formula & space group & theory & V/N [Å³ per atom] & expt. \\
\hline
Ca2Zr2S5 & P-3m1 & r2SCAN & 22 & - \\
CsTeO3 & Fm-3m & r2SCAN & 15 & - \\
thallium antimony sulfide & R$\bar{3}$m & PBE & 27 & TlSbS2 (P-1): volume 26.66 Å³/atom (diffraction) \\
Li2Si5O11 & Aem2 & r2SCAN+rVV10 & 12 & - \\
RbTa$_3$Te$_3$ & P2$_1$/m & r2SCAN+rVV10 & 29 & - \\
CoFLi$_2$O$_2$ & Cm & r2SCAN+U & 8 & - \\
AlSiSr & P6$_3$/mmc & PBEsol & 24 & - \\
Cu$_3$Pd$_4$Zn & Im$\bar{3}$m & PBEsol & 13 & - \\